DFT results

| Crystal | Space group | System | Functional | Remark | Result | experiment |
|---|---|---|---|---|---|---|
| TlGaSSe | P63mc, No. 186 | (0001) plane strained biaxially by +1.2% | TPSSh | doubtful | calculated smallest direct gap 0.244 eV | - |
| TiAgAl | P63/mmc, No. 194 | - | MACE-MPA-0 (machine-learned potential) | - | shear modulus (Hill average) 48.83 GPa; Young's modulus (Hill average) 124.8 GPa; elastic constant C11 193.3 GPa; elastic constant C12 79.86 GPa; elastic constant C13 51.97 GPa; elastic constant C33 120.4 GPa | - |
| Mg3CdZn4Te8 | P3m1, No. 156 | - | PBEsol | doubtful | mean electronic relative permittivity 7.653; mean lattice thermal conductivity at 300 K 4.632 W/(m K); lattice thermal conductivity across the c axis at 300 K 5.448 W/(m K); lattice thermal conductivity along the c axis at 300 K 2.999 W/(m K); mean lattice thermal conductivity at 300 K with a single isotope of each element 4.741 W/(m K); long-wavelength refractive index (mean over directions) 2.767 | - |
| WNi4 | R-3m | - | PET-OMat-S (machine-learned potential) | - | shear modulus (Hill average) 57.65 GPa; Young's modulus (Hill average) 158.2 GPa; elastic constant C11 297.8 GPa; elastic constant C12 209.9 GPa; elastic constant C13 116.7 GPa; elastic constant C33 374.0 GPa | WNi4 (alloy, Fm-3m): Young's modulus = 253 GPa (film, nanoindentation) |